{"formula": "Rb2AgAsF6", "sg": "Fm-3m", "xc": "DFT-HSE06", "theoretical electronic band gap [eV]": 3.7}
{"formula": "Mn4TaNbO9", "sg": "P3c1, No. 158", "case": "on the lattice of Mg4TaNbO9", "xc": "PBEsol+DMFT", "theoretical electronic band gap [eV]": 2.9}
{"formula": "TiZrVTe6", "sg": "Cm, No. 8", "case": "+0.8% biaxial strain in the (001) plane", "xc": "DFT-HSE06", "theoretical electronic band gap [eV]": 0.0}
{"formula": "ordered Mg0.8Zn0.2S", "sg": "R3m, No. 160", "case": "-0.75% uniaxial strain along [11-20]", "xc": "DFT-r2SCAN", "theoretical electronic band gap [eV]": 3.3}
{"formula": "SnO2", "sg": "Fd-3m", "case": "-3.6% uniaxial strain along [110], other dimensions held", "observed": "unstrained SnO2 (rutile, P42/mnm): band gap = 3.7 eV (0 K)", "xc": "DD-r2SCANH", "theoretical electronic band gap [eV]": 5.2}
{"formula": "Ag6Si2O7", "sg": "C2/m, No. 12", "xc": "GW (G₀W₀@r2SCAN)", "theoretical electronic band gap [eV]": 1.4}
{"formula": "GeO2", "sg": "I4/m, No. 87", "observed": "GeO2 (rutile, P42/mnm): band gap = 4.6 eV", "xc": "DFT-r2SCAN", "theoretical electronic band gap [eV]": 3.7}
{"formula": "VSnO2", "sg": "R-3m, No. 166", "xc": "DFT-HSE06", "theoretical electronic band gap [eV]": 0.0}
{"formula": "InGaSSe", "sg": "R3m", "case": "-0.8% biaxial strain in the (0001) plane", "xc": "r2SCAN0", "theoretical electronic band gap [eV]": 2.6}
{"formula": "Hf2SnS5Se", "sg": "P3m1", "case": "-1.5% biaxial strain in the (0001) plane", "xc": "HSE06+D3", "theoretical electronic band gap [eV]": 1.1}
{"formula": "BaSrTiRuO6", "sg": "F-43m, No. 216", "xc": "DFT-r2SCAN", "theoretical electronic band gap [eV]": 0.0}
{"formula": "beta-Li3PO4", "sg": "Pmn21", "case": "-1% uniaxial strain along [100]", "observed": "unstrained Li3PO4 (γ, Pnma): band gap = 8.0 eV (single crystal)", "xc": "DFT (LDA)", "theoretical electronic band gap [eV]": 6.0}
{"formula": "CrB-type NbB", "case": "+2.25% biaxial strain in the (001) plane, other dimensions held", "observed": "unstrained NbB (Cmcm): band gap = 0 eV (a metal, no gap)", "xc": "DFT-r2SCAN", "theoretical electronic band gap [eV]": 0.0}
{"formula": "Mn2Fe3AlS8", "sg": "R-3m, No. 166", "xc": "DFT-r2SCAN", "theoretical electronic band gap [eV]": 0.0}
{"formula": "MgNi6As4", "sg": "P-6m2, No. 187", "xc": "DFT (LDA)", "theoretical electronic band gap [eV]": 0.0}
{"formula": "InCrBF6", "sg": "P1, No. 1", "case": "spins up-up-down", "xc": "DFT-HSE06", "theoretical electronic band gap [eV]": 3.7}